Formula & Symmetry & experimental value & Theory & Calculated band gap [eV] \\
\hline
Be1 Hg3 Te4 & P$\bar{4}$3m, no. 215 & - & HSE & 0.93 \\
Al2SeS & R3m & - & DD-r2SCANH with spin-orbit coupling & 2.77 \\
CsTi3GaBi4 & P6/mmm & - & r2SCAN+rVV10 & 0.00 \\
ZrW2O8 & P213 & band gap 4.0 eV (powder) & HSE & 5.21 \\
Ag4 Al3 Cd2 & P6$_3$/mmc, no. 194 & - & r²SCAN & 0.00 \\
Mg7Pt23Au4 & Cmmm & - & r²SCAN & 0.00 \\
RbNbB2O6 & Pna21 & - & HSE & 5.06 \\
B1 N1 & Fmm2, no. 42 & B1 N1 (phase not stated): band gap 6.4 eV (300 K, indirect) & HSE & 4.68 \\
Pd3 S1 & Cmcm, no. 63 & - & HSE & 0.00 \\
C5 Hf6 Hg5 & P$\bar{3}$m1, no. 164 & - & r²SCAN & 0.00 \\
AgCd3InTeSe4 & Cm & - & HSE & 1.04 \\
Ca1 Cu3 O12 Ti4 & Im$\bar{3}$, no. 204 & band gap 1.6 eV (powder, optical absorption at room temperature) & HSE & 3.23 \\